First-principles data

zinc-blende GaSb (uniaxial [111] strain of -3%) was studied in DFT (LDA), where its average volume per atom equals 27.2 Å³/atom.

Sn$_2$Cu (Fm-3m, #225) was studied in DFT-PBEsol, where its average volume per atom equals 21.8 Å³/atom.

ZnGeO2 (C2/m) (at 3 GPa) was studied in rev-vdW-DF2, where its average volume per atom equals 11.6 Å³/atom.

Within DFT-PBEsol, Ti2W5 (Fmmm) (-0.75% uniaxial strain along [001]) is found to have an average volume per atom of 15.6 Å³/atom.

Within DFT-PBE, ordered TiSi$_{0.625}$Ge$_{0.375}$ (C2/m, #12) (-3% equibiaxial strain in (100)) is found to have an average volume per atom of 14.9 Å³/atom.

SnSe$_2$ (I4/m, #87) was studied in DFT-PBEsol, where its average volume per atom equals 30.8 Å³/atom. In experiments on SnSe2 (P-3m1), the volume is 25.73 Å³/atom (diffraction).

Within Stillinger-Weber (force field), ordered ZnS$_{0.2}$Te$_{0.8}$ (R3m, #160) is found to have an average volume per atom of 26.5 Å³/atom.

Within DFT-r2SCAN, Ti8N5 (P-4m2) (+1.5% biaxial strain in the (100) plane) is found to have an average volume per atom of 11.8 Å³/atom.